First-principles data

formula & space group & system & expt. & method & result \\
\hline
Rb$_{2}$Cd$_{2}$O$_{3}$ & P2$_{1}$/c & - & - & r²SCAN & formation energy -1.26 eV/atom \\
InMo$_{3}$S$_{3}$ & P6$_{3}$/m & - & - & r2SCAN+rVV10 & formation energy -0.60 eV/atom \\
Sr3Ga2O6 & I4/mmm & - & - & QSGW & least direct gap by QSGW 5.65 eV \\
Sc5Mo2 & I4/mmm & - & - & r²SCAN & formation energy 0.05 eV/atom \\
Cs$_{3}$Hg$_{4}$ & Immm & - & - & r2SCAN+rVV10 & magnetic moment 0.00 μB/atom \\
Y2HgTl & Fm-3m & (331) surface & - & r²SCAN & surface energy 0.98 J/m2 \\
CsRb2SiF7 & P4/mbm & - & volume = 17.59 Å³/atom (diffraction) & r²SCAN & volume 17.2 Å³/atom \\
Tm$_{7}$ScTa$_{8}$C$_{16}$ & P$\bar{1}$ & - & - & r²SCAN & shear modulus 178 GPa; Young's modulus 425 GPa \\